* Co6 Ni1 Pt1 (P-6m2): DFT-PBEsol (remark: doubtful: the cell isn't fully relaxed) formation enthalpy -0.04 eV per atom
* As1 Ba1 P1 Pd2 (P4mm): DFT-PBEsol formation enthalpy -0.80 eV per atom
* IrNiCu2Al4 (Pmmm): DFT-PBE computed band gap E_g 0.00 eV
* Cd1 Cl2 (Fm-3m): PBE0@PBE computed direct band gap 4.498 eV; vs observed: Cd1 Cl2 (R-3m): band gap 6.4 eV (single crystal, near-normal-incidence reflectance)
* Bi3AlO6 (R3): HSE06@PBE computed direct band gap 3.495 eV
* Ge1 Mg2 O6 Sn1 (Cm), -1.5% biaxial (100) strain at constant perpendicular cell length: DFT-PBEsol strain energy E_s 5.519 meV atom⁻¹, average in-plane normal stress (+ tensile, − compressive) -4.684 GPa
* Ca4Ga2Mn2O11 (P4/mmm): DFT-r2SCAN (remark: not the ground state) max. atomic spin moment m_s 2.382 Bohr magnetons
* cubic perovskite RbZnF3, applied [110]–[001] shear of +2.25%: DFT-PBEsol mean distance to the closest neighbouring atom 2.221 Å, minimum first-shell coordination distance d_min of F 2.055 Å, d_max from F to its first coordination shell 2.055 Å
* O5 Ru1 W1 (I4mm), under 6 GPa: rSCAN net spin moment 0.19 μB per atom
* H1 K1 O6 P2 (R32): MACE-MPA-0 (machine-learned potential) formation enthalpy -1.08 eV per atom
* Ni1 O1 (R-3m): DFT-PBE max. atomic spin moment m_s 1.358 Bohr magnetons; vs observed: ordered moment 2 μB (rhombohedral, for Ni, neutron diffraction)
* ordered Mg0.5Zn0.5O (P3m1), [0001] axis strained uniaxially by -2%: HSE06@PBE computed band gap E_g 3.63 eV; vs observed: Mg0.5Zn0.5O (alloy): band gap 4.5 eV (film)